First-principles data

compound	space group	system	functional	remark	cell volume per atom [Å^3/atom]	experimental value
Ag2HgPbSe2Te2	Fmm2	-	PBEsol	-	30.8	-
Zr2ReRh	P4/mmm	-	GAM	-	17.9	-
WS3	Imma	-	PET-MAD-S 1.6 (machine-learned potential)	-	19.0	-
Nb3In	Pm-3n	-	PET-OMAD-S (machine-learned potential)	-	18.2	volume = 18.64 Å³/atom (diffraction)
MgCd2PbSSe3	Pm	-	PET-OMAD-S (machine-learned potential)	-	28.0	-
RhAl6Ge2	P-62m	-	LDA	-	15.9	-
Co3PdC	Pm-3m	-	LDA	-	10.2	-
Mg2BN2Cl	C2/c	-	PBEsol	-	14.9	Mg2BN2Cl (Pbca): volume = 14.26 Å³/atom (diffraction)
fergusonite YNbO4	C2/c	-	r2SCAN	-	12.3	volume = 12.22 Å³/atom (diffraction)
Ti3TaZn2	P-3m1	-	HSE06	-	16.1	-
Ca2VAsO7	Cm	+0.5% uniaxial strain along [100]	r2SCAN	-	14.6	-
LaAuZn3	I4mm	-	HSE06	doubtful: it relaxed to a cell whose proportions differ from the given one's by over 8%	20.6	-
LaAuIn2Si	Imm2	-	HSE06	-	23.2	-
YZrNi4Al2	P-6m2	-	HSE06	-	15.4	-
Ba3SrAu4Sn2	C2	-	r2SCAN	-	29.8	-
Ti6SeO5	P-62m	-	PBEsol	-	10.6	-
silver aluminium diselenide (AgAlSe2)	P-4m2	-0.75% biaxial strain in the (001) plane	PBEsol+D3(BJ)	-	23.2	unstrained AgAlSe2 (I-42d): volume = 23.83 Å³/atom (diffraction)
Zr4TiAg	P4/mmm	-	PET-OMat-S (machine-learned potential)	-	21.2	-
WHfTaC3	Imm2	-	HSE06	-	11.1	-
BaP3	C2/m	-	PBEsol	-	23.9	-
AgAlGeS4	I-4	-	r2SCAN	-	22.7	-
PoTeCl2	C2/m	-	rVV10	-	30.4	-
NiZnGa	P4_2/mmc	-	r2SCAN	-	14.7	-
Ba2ScO3Cl	P4/nmm	-	MACE-MPA-0 (machine-learned potential)	-	19.6	-